Computed values

| Crystal | Symmetry | System | Method | Remark | Calculated E_gap [eV] | lab value |
|---|---|---|---|---|---|---|
| NaLi2CuHfSe4 | No. 111 | - | HSE06 | - | 3.3 | - |
| ordered Na0.5Li1.5CO3 | No. 12 | under an applied pressure of 8 GPa | HSE06@PBE | - | 6.5 | - |
| BaSrZrSnO6 | No. 216 | -1.5% [001] uniaxial strain | HSE06@PBE | - | 6.2 | - |
| ordered CuAl0.5Ga0.5O2 | No. 164 | - | SCAN | - | 1.6 | CuAl0.5Ga0.5O2 (alloy, R-3m): band gap = 2.84 eV (optical absorption) |
| ordered MgS0.6Se0.4 | No. 160 | - | B3LYP | - | 4.3 | - |
| LaY3O6 | No. 8 | +1.6% [001] uniaxial strain | PBEsol | - | 3.9 | - |
| cesium silver bismuth bromide | No. 225 | (001) in-plane biaxial strain of -1.6% | PBEsol | - | 1.0 | unstrained Cs2AgBiBr6 (elpasolite (double perovskite), Fm-3m): band gap = 2.19 eV (powder, indirect) |
| Zr2SbAs3S12 | No. 6 | - | HSE06@PBE | - | 1.9 | - |
| Mg4ZnCdO6 | No. 6 | (001) in-plane biaxial strain of -0.5% | PBE0 | - | 4.9 | - |
| CsCl-type thallium iodide | No. 221 | - | LDA | - | 1.1 | TlI (Cmcm): band gap = 2.8 eV |
| AgTe2Se | No. 139 | -3% [001] uniaxial strain | PBEsol | - | 0.0 | - |
| K2W3O9 | P-3m1 | -1.5% uniaxial strain along [11-20], other dimensions held | PBE | - | 0.0 | - |
| NbN | I41md | -2% biaxial strain in the (100) plane | PBEsol | doubtful: the gap is so narrow that the bands may be crossed or inverted | 0.1 | unstrained NbN (Fm-3m): band gap = 0 eV (a metal, no gap) |
| InGa3Al2N6 | No. 156 | - | HSE06@PBE | - | 2.0 | - |
| FeCoNi2B2 | Fmm2 | +2.4% uniaxial strain along [010] | RPBE | - | 0.0 | - |
| Al6P4SbAs | Cm | - | rVV10 | - | 1.1 | - |